Calculated properties

In experiments on unstrained BaMn2Bi2 (ThCr2Si2-type, I4/mmm), the ordered moment is 3.83 μB (single crystal, for Mn, 4 K, single-crystal neutron diffraction). When BaMn2Bi2 (space group I4/mmm) (on the lattice of BaMn2Sb2) is calculated with DFT-PBEsol, the density of states within about 0.2 eV of the Fermi level is 0.875 states/eV per atom, the spin polarisation near the Fermi level is -47.91 % and the largest spin moment on one atom is 3.426 μB.
Experiment gives unstrained WSe2 (P63/mmc) a volume of 20.26 Å³/atom (diffraction). When 2H-tungsten diselenide (-3.6% biaxial strain in the (0001) plane) is calculated with PET-OMat-S+D3(BJ) (machine-learned potential), the volume is 19.0 Å³/atom.
When FeCuIr4Se8 (space group No. 216) (+1% uniaxial strain along [001]) is calculated with DFT-PBE (remark: not the ground state), the calculated band gap is 0.00 eV.
We ran DFT (LDA) on a sheet of MnFeBr4 (+2% uniaxial strain in its plane, at right angles to a shortest lattice vector) and found that its net moment is 1.50 μB/atom.
When hcp Mn (space group P63/mmc) is calculated with DFT-PBEsol, the energy relative to the fcc structure is -33.03 meV/atom.
When lithium orthogermanate (Li4GeO4) (space group No. 2) is calculated with MACE-MPA-0 (machine-learned potential), the lowest optical phonon at the zone centre (negative if imaginary) is 98.64 cm⁻¹.
When Au4Co2Pd3Sb3 (space group No. 156) is calculated with MACE-MPA-0 (machine-learned potential), the energy of formation is 0.11 eV/atom.
We ran PW91 on a sheet of W2S3Se (+4% biaxial strain in its plane) and found that its calculated smallest direct gap is 1.302 eV.
When Ba2NdIn (space group No. 225) is calculated with MACE-MPA-0 (machine-learned potential), the volume is 39.9 Å³/atom.
We ran PBE+D3(BJ) on InSbSe2Te (space group No. 160) (+2% biaxial strain in the (0001) plane, other dimensions held) (remark: without LO-TO splitting) and found that its top optical phonon is 176 cm-1.
Experimentally, unstrained Pd2Si (Fe2P type, P-62m) has a = 6.496, c = 3.433 Å and a density of 9.589 g/cm³ (X-ray density). We ran DFT (r2SCAN) on Pd2Si (space group P-62m) (+1.2% uniaxial strain along [1-100]) and found that its lattice constant a is 6.528 Å, its lattice constant c is 3.483 Å, its density is 9.408 g/cm³, its mean distance to the nearest neighbour is 2.465 Å, its shortest distance from Pd to its first shell of neighbours is 2.411 Å and its longest distance from Pd to its first shell of neighbours is 2.854 Å.
When K2Na3Ag3Se4 (space group No. 8) is calculated with DFT (r2SCAN) (remark: doubtful: it includes the strain energy of another functional's geometry), the energy of formation is -0.86 eV/atom.
When Mn2AuZn (space group No. 123) (+0.75% uniaxial strain along [110]) is calculated with WC (remark: not the ground state), the density of states within about 0.2 eV of the Fermi level is 0.572 states/eV per atom, the mean Fermi velocity is 4.694 10⁵ m/s, the spin polarisation near the Fermi level is -42.56 % and the largest spin moment on one atom is 3.756 μB.
Measurements on AlSb (F-43m) at ambient pressure find a highest zone-centre phonon of 319 cm⁻¹ (infrared reststrahlen reflectivity). We ran PET-OMat-S (machine-learned potential) on aluminum antimonide (AlSb) (at 4.5 GPa) (remark: without LO-TO splitting) and found that its top optical phonon is 332 cm-1.
We ran DFT (LDA) on PbFI (space group No. 129) (remark: doubtful: it relaxed to a cell whose proportions differ from the given one's by over 8%) and found that its calculated band gap is 1.40 eV.
We ran DFT-PBEsol on Li2GaAlO4 (space group No. 12) (-1.5% biaxial strain in the (010) plane) and found that its longest distance from Li to its first shell of neighbours is 2.124 Å and its strain normal to the (010) plane is 0.579 %.
Measurements on GaAlO3 (alloy, R-3c) find a band gap of 6.45 eV (film, XPS energy-loss onset). We ran HSE06@PBE on GaAlO3 (space group No. 155) (R32 order with 29% unlike pairs) and found that its calculated band gap is 5.78 eV.
We ran DFT-PBE on NiWS3Se (space group No. 156) (at 3 GPa) and found that its density of states within about 0.2 eV of the Fermi level is 0.413 states/eV per atom.
We ran DFT-PBEsol on SeSnO4 (space group No. 65) and found that its energy of formation is -1.09 eV/atom.
We ran HSE06@PBE on Ta3NbO10 (space group No. 6) (+4.5% shear strain between [100] and [001]) and found that its calculated smallest direct gap is 4.654 eV.
We ran HSE06@PBE on K2LaLuTe4 (space group No. 12) and found that its calculated smallest direct gap is 2.138 eV.
When LiAu2Sb2 (space group I4/mmm) (at 1.5 GPa) is calculated with DFT-PBEsol, the density of states within about 0.2 eV of the Fermi level is 0.316 states/eV per atom.
When SrScCuS3 (space group No. 63) is calculated with HSEsol, the calculated smallest direct gap is 2.096 eV.
When trigonal lithium hexafluorozirconate (-1% biaxial strain in the (0001) plane) is calculated with DFT-PBEsol (remark: doubtful), the hole mass (harmonic mean over directions) is 3.940 m_e.